{"formula": "hcp Cd", "sg": "P6_3/mmc", "xc": "DFT (r2SCAN)", "net magnetization [Bohr magnetons per atom]": 0.00}
{"formula": "Ge5As4Te5", "sg": "R3m", "xc": "r2SCAN+D4", "volume per atom [Å^3/atom]": 25.9}
{"formula": "NaYGeO4", "sg": "Cmcm", "xc": "DFT-PBE", "volume per atom [Å^3/atom]": 13.9}
{"formula": "GdAl2Si2", "sg": "P-3m1", "xc": "DFT-PBE", "volume per atom [Å^3/atom]": 20.4, "lab value": "volume = 20.26 Å³/atom (diffraction)"}
{"formula": "K2AgBi", "sg": "Cmcm", "xc": "DFT (r2SCAN)", "net magnetization [Bohr magnetons per atom]": 0.00}
{"formula": "Lu2Po2Te", "sg": "R-3m", "xc": "HSE06+D3", "net magnetization [Bohr magnetons per atom]": 0.00}
{"formula": "Ag2OsTaO6", "sg": "P2_1/c", "xc": "DFT (r2SCAN)", "net magnetization [Bohr magnetons per atom]": 0.00}
{"formula": "Ti3AsTe2", "sg": "R-3m", "xc": "r2SCAN+rVV10", "net magnetization [Bohr magnetons per atom]": 0.00}
{"formula": "AgTaSiO5", "sg": "C2/c", "xc": "DFT-PBE", "ΔH_f [eV per atom]": -2.28}
{"formula": "Au4Ti5N4", "sg": "R-3m", "case": "plane: (0 0 1), along: 1 0 0", "xc": "DFT (r2SCAN)", "τ_ideal on (001) along [100] [GPa]": 2.1, "shear strain at peak stress [%]": 5}
{"formula": "K2Tl2Al3F13", "sg": "P2/m", "xc": "r2SCAN+rVV10", "volume per atom [Å^3/atom]": 15.0}
{"formula": "LiYbAlF6", "sg": "P-31c", "xc": "PBE0", "ΔH_f [eV per atom]": -3.69}
{"formula": "Ti2Cu5In", "sg": "P4/mmm", "xc": "DFT (r2SCAN)", "ΔH_f [eV per atom]": -0.12}
{"formula": "Yb3TlC", "sg": "Pm-3m", "xc": "DFT (r2SCAN)", "ΔH_f [eV per atom]": -0.33}
{"formula": "CsKSrSn4", "sg": "R3m", "xc": "DFT-PBE", "mass per unit volume [g/cm³]": 4.48, "energy relative to the most stable decomposition products [meV atom⁻¹]": 47, "cohesive energy (E_coh) [eV per atom]": 2.63}
{"formula": "LaCu2", "sg": "P6/mmm", "xc": "DFT-PBE", "elastic shear modulus [GPa]": 17.5, "elastic modulus [GPa]": 48}
{"formula": "KCu4Te4", "sg": "Pmma", "xc": "DFT (r2SCAN)", "mass per unit volume [g/cm³]": 5.27, "energy relative to the most stable decomposition products [meV atom⁻¹]": 12, "cohesive energy (E_coh) [eV per atom]": 3.14, "DOS at E_F [per eV per atom]": 0.45}
{"formula": "KY5Ag4O10", "sg": "P6_3/mmc", "xc": "hybrid DFT (HSE06)", "calculated band gap E_g [eV]": 3.93}
{"formula": "Li2CoSiO4", "sg": "P1", "xc": "r2SCAN+U", "calculated smallest direct gap [eV]": 3.75}
{"formula": "spinel NiFe2O4", "sg": "Fd-3m", "xc": "DFT (r2SCAN)", "volume per atom [Å^3/atom]": 10.6}
{"formula": "Sr2Co2O5", "sg": "Pmmm", "xc": "r2SCAN+U", "maximum local moment m_max [μ_B]": 2.75, "saturation magnetization [T]": 0.00, "E(lowest non-FM order) − E(FM) [meV per magnetic atom]": -275, "lab value": "SrCoO2.5 (Ima2): ordered moment = 3.12 μB (for Co, give or take 0.13, the larger of two, on the octahedral site, at 10 K, by neutron diffraction, on a powder)"}
{"formula": "RuP4H4", "sg": "C2/m", "xc": "DFT (r2SCAN)", "net magnetization [Bohr magnetons per atom]": 0.00}
{"formula": "Cu2SeO5", "sg": "Fddd", "xc": "a learned potential, which relaxed it where DFT didn't", "volume after relaxation with a machine-learning potential only [Å^3/atom]": 11.82, "MLIP formation energy of the MLIP-relaxed structure [eV per atom]": -0.732, "MLIP E_hull (MLIP-relaxed structure) [meV atom⁻¹]": 70}
{"formula": "FeAl3O6", "sg": "Pna2_1", "xc": "r2SCAN+U", "bulk modulus B_0 [GPa]": 210}
{"formula": "Be5SiB3", "sg": "Imm2", "xc": "DFT-PBE", "ΔH_f [eV per atom]": -0.06}
{"formula": "KCo2F6", "sg": "P4_2/mmc", "xc": "r2SCAN+U", "mass per unit volume [g/cm³]": 3.64, "energy relative to the most stable decomposition products [meV atom⁻¹]": 35}
{"formula": "RhPtBi3Sb", "sg": "Cm", "xc": "DFT (r2SCAN)", "bulk modulus B_0 [GPa]": 42}
{"formula": "SrNi5Si2P", "sg": "Cmcm", "xc": "DFT (r2SCAN)", "ΔH_f [eV per atom]": -0.65}
{"formula": "RbCr2Cl5", "sg": "Cmmm", "xc": "r2SCAN+U+rVV10", "mass per unit volume [g/cm³]": 2.99, "energy relative to the most stable decomposition products [meV atom⁻¹]": 24}
{"formula": "Ba2LuBiO6", "sg": "Fm-3m", "xc": "hybrid DFT (HSE06)", "calculated smallest direct gap [eV]": 3.52}
{"formula": "InTaF6", "sg": "P-31c", "xc": "DFT-PBE", "net magnetization [Bohr magnetons per atom]": 0.00}
{"formula": "Cs4RbBr5", "sg": "R-3m", "xc": "r2SCAN+rVV10", "calculated band gap E_g [eV]": 5.19}